Task: estimate the SevenNet-l3i5+D3(BJ) (machine-learned potential) result for 3R-WS₂ (ε_biax = -2% in the (101̄0) plane) (remark: without LO-TO splitting).
Answer: highest-frequency Γ mode without LO–TO splitting 446 1/cm
Experiment gives unstrained WS2 (P63/mmc) a highest zone-centre phonon of 438.3 cm⁻¹ (powder, 300 K, infrared reflectance).

Task: estimate the PBEsol result for CsH2PO4 (P21) (-2.4% biaxial strain in the (001) plane, other dimensions held) (remark: doubtful; without LO-TO splitting).
Answer: highest-frequency Γ mode without LO–TO splitting 2177 1/cm
In the lab, unstrained CsH2PO4 (P21) shows a highest zone-centre phonon of 2680 cm⁻¹ (80 K, Raman).